## enargite-type Cu3PS4
DFT-r2SCAN results
volume per atom: 17.1 Å³/atom
observed: volume 17.52 Å³/atom (diffraction)

## LiPtSb (No. 216), wavelength: 633, thickness: 10
DFT-PBEsol results
smallest principal value of ħω_p: 7.04 eV
middle principal plasma frequency normalised by the highest: 1
power reflection coefficient at 633 nm: 84 %
−ε′/ε″ (633 nm): 2.98
lightness L*: 86
CIE a*: 0.00